HSE06 predicts that SnVGe$_{2}$ (Pmc2$_{1}$) has a cell volume per atom of 20.1 Å³/atom. LDA predicts that Ca$_{2}$HgF$_{6}$ (Immm) (-2.4% biaxial strain in the (001) plane) has a cell volume per atom of 12.7 Å³/atom. SOGGA gives FePt$_{2}$In (P4/mmm) (remark: not the ground state) a cell volume per atom of 15.1 Å³/atom. PET-OMat-S (machine-learned potential) gives Ta$_{3}$C$_{2}$ (P4/mbm) a cell volume per atom of 12.2 Å³/atom. HSE06 predicts that MgZn$_{3}$Se$_{2}$Te$_{2}$ (P3m1) (at 4 GPa) has a cell volume per atom of 25.2 Å³/atom. LDA predicts that D022 VPd$_{3}$ has a cell volume per atom of 13.7 Å³/atom. When it is measured, the volume is 14.34 Å³/atom (diffraction). PET-OMat-S (machine-learned potential) predicts that Ca$_{6}$Ni$_{3}$Pd$_{2}$Rh (Immm) has a cell volume per atom of 20.7 Å³/atom. MS1 predicts that InGa$_{3}$PSb$_{2}$As (Pmm2) (-1% uniaxial strain along [001]) has a cell volume per atom of 26.5 Å³/atom. LDA predicts that WC-type NbN (-1% uniaxial strain along [11-20]) has a cell volume per atom of 10.3 Å³/atom. Measurements on unstrained NbN (P-6m2) find a volume of 10.44 Å³/atom (diffraction). r2SCAN predicts that KBrF$_{2}$ (R$\bar{3}$m) has a cell volume per atom of 23.8 Å³/atom. BEEF-vdW gives HfZrSi (P63/mmc) a cell volume per atom of 18.7 Å³/atom. optB86b-vdW gives V$_{2}$CAl (R$\bar{3}$m) a cell volume per atom of 12.1 Å³/atom. r2SCAN gives CsMg$_{2}$Zn$_{2}$As$_{3}$ (Pmmm) a cell volume per atom of 25.0 Å³/atom. r2SCAN predicts that SnCd2Zn2Te5 (R3m) has a cell volume per atom of 34.2 Å³/atom. PBEsol gives ZnCdSn$_{2}$P$_{2}$As$_{2}$ (C2) (+2% uniaxial strain along [001]) a cell volume per atom of 25.1 Å³/atom. PET-OMAD-S (machine-learned potential) predicts that VGa (Cmmm) has a cell volume per atom of 13.5 Å³/atom.